| formula | space group | case | functional | remark | result | lab value |
|---|---|---|---|---|---|---|
| V2Pt3Zn | P4/mmm | - | SOGGA | doubtful: it includes the strain energy of another functional's geometry | formation energy -0.59 eV/atom | - |
| Zn3Cu2Au4 | C2/m, No. 12 | (0 1 0) slab, 3.8 Å thick | r²SCAN | - | work function 4.55 eV | - |
| beta-InSe | P63/mmc | Nb substituting for Se, 1 in 16 | GW (G0W0 from r2SCAN) | doubtful | calculated widest gap near the Fermi level 0.318 eV; calculated gap between filled and empty levels 0.318 eV | undoped InSe (P63/mmc): band gap 1.28 eV |
| ZrTa3Si4C8 | P1 | - | SevenNet-l3i5 (machine-learned potential) | - | highest zone-centre vibration of the computed cell 808.1 cm⁻¹; energy of mixing from TaSiC2 and ZrSiC2 in the Cm structure -14.03 meV/atom | - |
| Ga4Se3Te3 | Cm, No. 8 | (0 1 0) slab, 6.1 Å thick | r²SCAN | - | surface energy 0.36 J/m2 | - |
| Cs2NaFeH6 | P-3m1 | (11-20) surface, 9.2 Å film | PBEsol+DMFT | - | calculated band gap 0.00 eV | - |
| GeSi7 | R3m | - | r²SCAN | - | calculated widest gap near the Fermi level 0.725 eV; calculated gap between filled and empty levels 0.725 eV | - |
| Zr3Hf3B3N2 | Cm, No. 8 | - | PET-OMat-S (machine-learned potential) | - | formation energy -1.00 eV/atom | - |